Simulation summary

Within MACE-MPA-0 (machine-learned potential), Cs1 Li1 Mg1 O2 in C2/m, no. 12 (remark: without LO-TO splitting) is found to have a highest zone-center phonon frequency of 547 cm-1.
Al4 As6 Ga1 In1 in P3m1, no. 156 was studied in DFT-PBEsol (remark: doubtful), where its lattice thermal conductivity along the c axis at 300 K equals 10.22 W/(m K).
Ga2 S1 Te2 in Imm2, no. 44 (P = 4 GPa) was studied in DFT-r2SCAN, where its volume equals 26 Å³/atom.
Sn1 Ta2 Te8 W1 in P3m1, no. 156 was studied in r2SCAN+rVV10, where its density equals 8.311 g/cm³, its mean distance to the nearest neighbour equals 2.835 Å, its lattice constant a equals 3.667 Å, its lattice constant c equals 28.92 Å and its mean distance from the Te site to its 3 nearest neighbours equals 2.836 Å.
Ag1 Cu1 Fr2 S4 Ti1 in C222, no. 21 (+1% uniaxial deformation along [010]) was studied in PET-MAD-S 1.6+D3(BJ) (machine-learned potential), where its volume equals 27 Å³/atom.
Within DFT-HSE06, Pt2 Ta1 in Cmcm, no. 63 is found to have a volume of 16 Å³/atom. As measured, it has a volume of 15.90 Å³/atom (diffraction).
Within rev-vdW-DF2, Au1 Cu1 Zr2 in Cmmm, no. 65 (remark: doubtful: it includes the strain energy of another functional's geometry) is found to have a formation energy of -0.3 eV/atom.
Hg3 Pb1 Se4 in P-43m, no. 215 was studied in GAM, where its formation energy equals -0.1 eV/atom.
H4 Mg1 Pt1 in Immm, no. 71 was studied in DFT-r2SCAN, where its formation energy equals -0.3 eV/atom.
Within WC, Fe1 Nb3 Rh2 in P4/mmm, no. 123 is found to have a density of states within about 0.2 eV of the Fermi level of 1.053 states/eV per atom and a largest spin moment on one atom of 0.000 μB.
Ca1 P1 Rh1 in P63/mmc, no. 194 was studied in PET-OMat-S (machine-learned potential), where its formation energy equals -1.0 eV/atom.
Within HSE06@PBE, In1 Li1 Se2 in I41/amd, no. 141 is found to have a calculated smallest direct gap of 1.734 eV. In the lab, In1 Li1 Se2 (orthorhombic, Pna21) shows a band gap of 2.86 eV (direct).
Within DFT-PBEsol, C1 Si9 in R3m, no. 160 is found to have an elastic constant C33 of 230.0 GPa, an elastic constant C44 of 56.61 GPa, a Poisson's ratio (Hill average) of 0.255, a Vickers hardness (empirical estimate) of 8.787 GPa, a longitudinal speed of sound in a polycrystal of 8.522 km/s and a transverse speed of sound in a polycrystal of 4.890 km/s.
Within MACE-MPA-0 (machine-learned potential), Ca3 S1 Si1 in Imma, no. 74 is found to have a formation energy of -1.0 eV/atom.
Co2 Gd1 Ir1 Pt2 in Imma, no. 74 was studied in HISS (remark: doubtful), where its volume equals 17 Å³/atom.
N1 Nb1 V1 in P4/nmm, no. 129 was studied in r2SCAN+SOC, where its volume equals 12 Å³/atom.
Ge2 S2 Te1 Zn1 in P3m1, no. 156 was studied in PET-OMAD-S (machine-learned potential), where its lowest optical phonon at the zone centre (negative if imaginary) equals 44.71 cm⁻¹.
Within PET-MAD-S 1.6 (machine-learned potential), Ag1 Pd4 Sr1 in F-43m, no. 216 is found to have a shear modulus (Hill average) of 33.28 GPa, a Young's modulus (Hill average) of 90.26 GPa, an elastic constant C11 of 140.9 GPa, an elastic constant C12 of 86.22 GPa, an elastic constant C44 of 37.96 GPa and a Poisson's ratio (Hill average) of 0.356.
In1 P1 Se1 Sn1 in P3m1, no. 156 was studied in r2SCAN+D3(BJ), where its density equals 5.103 g/cm³, its mean distance to the nearest neighbour equals 2.590 Å, its lattice constant a equals 3.973 Å, its lattice constant c equals 8.176 Å and its mean distance from the P site to its 3 nearest neighbours equals 2.551 Å.
Within DFT-r2SCAN, Cs2ZnCl2Br2 in I4/mmm is found to have a lowest optical phonon at the zone centre (negative if imaginary) of -79.98 cm⁻¹, a mean electronic relative permittivity of 2.998, a long-wavelength refractive index (mean over directions) of 1.732 and a birefringence (extraordinary less ordinary index) of -0.019.
Within PET-OMAD-S (machine-learned potential), Cd1 K2 Se4 Si1 in I-42m, no. 121 is found to have a lowest optical phonon at the zone centre (negative if imaginary) of 59.30 cm⁻¹.
ordered Cd0.25Hg0.25Zn0.5Te in Cm, no. 8 (+2% uniaxial deformation along [100]) was studied in DFT-PBEsol (remark: without LO-TO splitting), where its highest zone-center phonon frequency equals 174 cm-1.
K3HF2 in Immm was studied in SevenNet-0 (machine-learned potential) (remark: without LO-TO splitting), where its highest zone-center phonon frequency equals 653 cm-1.
Within DFT-PBEsol, Cs3 O4 Re1 in I-42m, no. 121 (remark: doubtful: two programs disagree under PBEsol) is found to have a birefringence (extraordinary less ordinary index) of -0.045.
Within HISS, Au2 Cu2 In1 Sn1 in I4mm, no. 107 is found to have a volume of 18 Å³/atom.
Ag1 La1 Si1 in I41md, no. 109 (under biaxial strain of -2.4% in the (001) plane) was studied in DFT-HSE06 (remark: without LO-TO splitting), where its highest zone-center phonon frequency equals 306 cm-1.
Within DD-r2SCANH, KRbGeAs2 in Ima2 is found to have a calculated band gap of 2.0 eV.
Within MACE-MPA-0 (machine-learned potential), FeSi2 in Fm-3m (+0.5% biaxial strain in the (111) plane) (remark: without LO-TO splitting) is found to have a highest zone-center phonon frequency of 274 cm-1.
Al1 Au1 S2 in Pccm, no. 49 was studied in vdW-DF3-opt1, where its mean electron effective mass equals 0.34 m_e.
Al1 Au3 in P-6m2, no. 187 was studied in DFT-r2SCAN, where its phonon-limited resistivity at 300 K equals 12 μΩ cm.
Ag1 Cs4 Cu3 in Pmm2, no. 25 (under biaxial strain of -1% in the (001) plane) was studied in DFT-r2SCAN, where its lowest optical phonon at the zone centre (negative if imaginary) equals 14.88 cm⁻¹.
Within DFT-r2SCAN, Co2HfSi2 in I4/mmm (-0.75% biaxial strain in the (100) plane) is found to have a volume of 13 Å³/atom.